GGA-PBE predicts that Ni [Fm3̄m, no. 225] has an average volume per atom of 11 Å³ per atom. As measured, it has a volume of 10.94 Å³/atom (293 K, diffraction).

MACE-MPA-0 (machine-learned potential) gives SnCS4 [C2/m] a formation energy from the elements of 0.1 eV per atom.

GGA-PBEsol predicts that fcc Sb has an average volume per atom of 26 Å³ per atom. In experiments on it, the volume is 24.49 Å³/atom (diffraction).

PET-OMat-S (machine-learned potential) gives Co3Ge2S2 [R-3m] (-1.2% uniaxial strain along [0001]) an average volume per atom of 14 Å³ per atom.

GW (G0W0 from PBE) gives cubic Rb₂S a computed band-gap energy of 3.6 eV.

LDA predicts that MnNi₆Pt [P4/mmm, no. 123] has a magnetic moment per atom of 0.8 μB/atom.

optB88-vdW gives LuGa3 [Pm-3m] (+3% uniaxial strain along [111]) an average volume per atom of 19 Å³ per atom. In experiments on unstrained LuGa3 (Pm-3m), the volume is 18.11 Å³/atom (diffraction).

GGA-PBEsol predicts that SnSe2 [Pa-3] (remark: doubtful: it includes the strain energy of another functional's geometry) has a relative energy (octahedral 1T polymorph taken as zero) of 204.8 meV atom⁻¹.

PBE+D3(BJ) gives ReS₈W₃ [Pmm2, no. 25] a cell length a of 3.144 Å, a b lattice parameter of 12.11 Å, a c-axis lattice parameter of 5.458 Å, a calculated density of 7.944 g/cm3, an average nearest-neighbor distance of 2.398 Å and a shortest center-to-vertex distance in the S coordination polyhedron of 2.373 Å.

r²SCAN gives AgBiO3 [R-3] (+2.4% uniaxial strain along [0001]) an average volume per atom of 15 Å³ per atom. As measured, unstrained AgBiO3 (R-3) has a volume of 14.81 Å³/atom (diffraction).

rev-vdW-DF2 gives BrINi [R3m, no. 160] a formation energy from the elements of -0.5 eV per atom.

TPSS gives GaInLiPt [F4̄3m, no. 216] a density of states N(E) averaged over approximately E_F ± 0.2 eV of 0.229 states/eV per atom and an average Fermi velocity of 10.96 10⁵ m/s.

GGA-PBEsol predicts that NOTa [C2/m, no. 12] has a cell length a of 13.04 Å, a b lattice parameter of 3.865 Å, a c-axis lattice parameter of 6.694 Å, a calculated density of 8.716 g/cm3, an average nearest-neighbor distance of 1.947 Å and a β (conventional cell) of 107.6 degrees. In the lab, it shows a = 12.931, b = 3.874, c = 6.698 Å (powder X-ray diffraction, on the paper's own axes).

r²SCAN predicts that AsIn₂P [P4̄m2, no. 115] has an elastic tensor component C33 of 91.48 GPa, an elastic tensor component C44 of 42.59 GPa, a ν_VRH of 0.283, an empirically estimated Vickers hardness of 4.851 GPa, a polycrystalline longitudinal elastic wave velocity v_l of 4.546 km/s and a speed of sound (shear waves, polycrystal) of 2.499 km/s.

GGA-PBE gives GaLi₄Se₈Y₃ [R3m, no. 160] (remark: doubtful) a hole conductivity effective mass (directional harmonic mean) of 1.336 mₑ.

SCAN gives HfRh3 [Pm-3m] a density of states N(E) averaged over approximately E_F ± 0.2 eV of 0.753 states/eV per atom and an average Fermi velocity of 4.810 10⁵ m/s.

GGA-PBEsol gives Cd₈STe₇ [Pmmm, no. 47] a calculated density of 7.215 g/cm3, an average nearest-neighbor distance of 2.903 Å, a cell length a of 4.154 Å, a b lattice parameter of 8.471 Å, a c-axis lattice parameter of 11.93 Å and an average Cd-site bond length (6 nearest neighbors) of 2.973 Å.

GGA-PBE gives GeSi3 [P2/m] (+0.5% uniaxial strain along [100]) an E(ε) − E(0) of 0.303 meV atom⁻¹ and an applied uniaxial stress (σ > 0 for tension) of 0.910 GPa.

r²SCAN gives Pt₃Se₈Zr [P2/m, no. 10] (+1.6% isotropic strain within the (001) plane) a density of states N(E) averaged over approximately E_F ± 0.4 eV of 0.220 states/eV per atom.

GGA-PBEsol predicts that GaInN₂ [Cm, no. 8] (-4.5% [001] uniaxial strain) has a cell length a of 12.29 Å, a b lattice parameter of 3.408 Å, a c-axis lattice parameter of 5.578 Å, a calculated density of 6.748 g/cm3, an average nearest-neighbor distance of 1.987 Å and a shortest center-to-vertex distance in the In coordination polyhedron of 2.096 Å.

GGA-PBEsol predicts that N₃Ti₂Zr [I4/mmm, no. 139] has an average volume per atom of 10 Å³ per atom.

GGA-PBE predicts that Ba₃Pb₂S₂Sr₃ [P4̄m2, no. 115] has a cell length a of 5.899 Å, a c-axis lattice parameter of 11.75 Å, a calculated density of 4.685 g/cm3 and an average nearest-neighbor distance of 3.161 Å.

r²SCAN gives antiperovskite Ca₃OSn (+1.5% isotropic strain within the (001) plane) a lowest optical phonon frequency at Γ (imaginary shown as negative) of 109.3 cm^-1.

GGA-PBEsol predicts that MnSe [P6₃/mmc, no. 194] has a G_VRH of 34.17 GPa, a Hill Young's modulus E_H of 84.71 GPa, a maximum atom-resolved spin moment of 3.731 μ_B, a ν_VRH of 0.239, a polycrystalline longitudinal elastic wave velocity v_l of 3.982 km/s and a speed of sound (shear waves, polycrystal) of 2.330 km/s.

GGA-PBEsol gives HfZr₃ [P6₃/mmc, no. 194] (+1.6% isotropic strain within the (0001) plane) (remark: doubtful) an E(ε) − E(0) of 6.276 meV atom⁻¹.

MS2 predicts that a sheet of In3GaSe3S (+0.75% biaxial strain in its plane) (remark: doubtful) has a hole conductivity effective mass (directional harmonic mean) of 3.335 mₑ.

GGA-PBEsol predicts that L10 FeNi (+1.5% isotropic strain within the (100) plane) has a magnetic moment per atom of 1.6 μB/atom. As measured, unstrained Fe0.5Ni0.5 (alloy, Fm-3m) has a saturation moment per atom of 1.65 μB (magnetisation).

HSE predicts that AuInS₂ [P3m1, no. 156] has a computed band-gap energy of 0.0 eV.

PET-MAD-S 1.6 (machine-learned potential) gives GeSi₂Sn [P4̄m2, no. 115] (+1% isotropic strain within the (110) plane) an E(ε) − E(0) of 1.620 meV atom⁻¹ and a mean in-plane stress σ_∥ (positive = tensile) of 1.030 GPa.

PBE0@PBE gives α-BeBr₂ a computed minimum vertical band gap of 7.386 eV.

GGA-PBEsol gives LaNaO₄Ti [I4mm, no. 107] (remark: doubtful) a hole conductivity effective mass (directional harmonic mean) of 1.066 mₑ.

LDA predicts that a 2D slab of AlSb (remark: without LO-TO splitting) has a top zone-centre optical mode of 324 cm^-1.